We ran r²SCAN+rVV10, averaged at 300 K on CdAlSbSe (space group R3m) and found that its mean hole mass is 0.43 mₑ. When the LuBi2O4I (001) surface (space group P4/mmm) is calculated with r2SCAN, the surface energy is 0.2 J/m2. We ran r2SCAN on RbIrS2 (space group R-3m) and found that its formation energy is -0.8 eV/atom. We ran r²SCAN+rVV10 on CsSbSe2 (space group P-1) and found that its bulk modulus is 18 GPa. We ran r²SCAN+rVV10 on CaInI3 (space group Cmcm) and found that its bulk modulus is 20 GPa. When ZnMn2Se4 (space group Fd-3m) is calculated with r²SCANh, the volume is 22 Å³/atom. When Sc2RhIn (space group Fm-3m) is calculated with r2SCAN, the shear modulus is 31 GPa and the Young's modulus is 85 GPa. We ran HSE06, as a correction to r²SCAN+rVV10 on the (0001) surface of Dy6IrO12 (space group R-3) (remark: 4f levels left out) and found that its ionisation energy by HSE06 is 6.96 eV and its electron affinity by HSE06 at the most stable face is 4.97 eV. When ZnInPS (space group R3m) is calculated with B3LYP, the calculated least direct gap is 1.79 eV, the density is 4.19 g/cm³ and the energy above competing phases is 58 meV/atom. We ran HSE06 on LaGeS3 (space group P21/c) and found that its calculated band gap is 2.9 eV. When LaCoN3 (space group C2/m) is calculated with r²SCAN+rVV10, averaged at 300 K, the mean hole mass is 2.95 mₑ. We ran r2SCAN on Ti2Ta2NbC5 (space group R3m) and found that its formation energy is -0.8 eV/atom. When Co3Ru4 (space group R-3m) is calculated with r2SCAN, the bulk modulus is 263 GPa. When a Ca substitutional on In (Ca_In) in InGa7Sb8 (space group F-43m) is calculated with r²SCAN+rVV10, against HSE06's band edges, the defect's donor level, below the conduction-band bottom is 0.45 eV, the defect's acceptor level, above the valence-band top is 0.16 eV and the defect's deepest level, from the nearer band edge is 0.16 eV. We ran the study of a defect in HSE06 (with r²SCAN+rVV10's lattice and size correction) on W on Te's site in ReTe2 (space group P-1) and found that its defect's donor level by HSE06, below the conduction-band bottom is 0.50 eV, its defect's acceptor level by HSE06, above the valence-band top is 0.83 eV and its defect's deepest level by HSE06, from the nearer band edge is 0.36 eV. When RhInSb (space group Cmce) is calculated with r²SCAN+rVV10, the volume is 20 Å³/atom. We ran an optimally tuned hybrid (PBE-based, with a spin-orbit correction) on Ag3Ge5P6 (space group I-43m) and found that its calculated excess of the least direct gap over the band gap, by the optimally tuned hybrid is 0.06 eV. When Sr4Bi2O (space group I4mm) is calculated with a fit to the RPA's screening (on r²SCAN's bands), the inverse range of the screening is 1.15 Å⁻¹. We ran G0W0@r²SCAN on K3Ta(O2)4 (space group I-42m) and found that its calculated band gap by G0W0 is 6.82 eV. We ran r2SCAN on Sc5Sn4 (space group Pnma) and found that its volume is 24 Å³/atom. We ran r2SCAN on the AgMg2GaTe4 (001) surface (space group I-42m) and found that its surface energy is 0.4 J/m2. We ran r2SCAN on Ni5Pd3 (space group P4/mmm) (remark: the magnetic order is undecided) and found that its net magnetic moment is 0.6 μB/atom. When the Mg3ZnTe4 (331) surface (space group P-43m) is calculated with r2SCAN, the surface energy is 0.5 J/m2. We ran r²SCAN+rVV10 on Ce2SeS (space group P4/mmm) and found that its formation energy is -2.2 eV/atom. When the Lu2PdO4 (010) surface (space group Cmce) is calculated with r2SCAN, the surface energy is 1.6 J/m2. We ran HSE06 on tetradymite-type Sb2Te2Se (space group R-3m) and found that its calculated band gap is 0.3 eV. In the lab, it shows a band gap of 0.34 eV (296 K, optical transmission). When Ca16BiAl23O52 (space group I-4) is calculated with HSE06, the calculated band gap with spin-orbit coupling is 3.84 eV. We ran r2SCAN on Ba2PtTe (space group Fm-3m) and found that its bulk modulus is 40 GPa. We ran r2SCAN on 2H-GaAs and found that its formation energy is -0.4 eV/atom. Experimentally, GaAs (F-43m) has a formation enthalpy of -17 kcal/mol (298 K). We ran r2SCAN on the Ag2GeS3 (100) surface (space group Cmc21) and found that its surface energy is 0.2 J/m2. When Cd5SeS4 (space group R3m) is calculated with HSE06, the calculated least direct gap is 1.68 eV. When barite-type PbSO4 is calculated with HSE06 with spin-orbit coupling where it matters, over all directions, the mean electron effective mass is 1.24 m_e.